Within SCAN, O6PbSrTi2 [P4/mmm] is found to have a theoretical minimum direct energy gap of 2.462 eV.

In2N3Y [Immm] (lattice fixed to that of YSc2N3) was studied in mBJ, where its theoretical minimum direct energy gap equals 1.935 eV.

GeSSe [P3m1] was studied in revTPSS (remark: doubtful: the gap is so narrow that the bands may be crossed or inverted), where its theoretical minimum direct energy gap equals 0.869 eV.

A sheet of Sn3MgO4 was studied in HSE06@PBE, where its theoretical minimum direct energy gap equals 3.552 eV.

Within PBE, a two-dimensional crystal of HfO2S3SeZr (-1% in-plane biaxial strain) is found to have a theoretical minimum direct energy gap of 1.287 eV.

C2GeSn [Cm] was studied in PBEsol, where its theoretical minimum direct energy gap equals 1.943 eV.

MgO2Zn [P-6m2] (under biaxial strain of -1% in the (10-10) plane) was studied in PBE, where its theoretical minimum direct energy gap equals 2.054 eV. As measured, MgO2Zn (alloy, P63mc) has a band gap of 4.5 eV (film).

Mg2TiSiO6 [R3] (-1.6% biaxial strain in the (10-10) plane) was studied in mBJ, where its theoretical minimum direct energy gap equals 4.680 eV.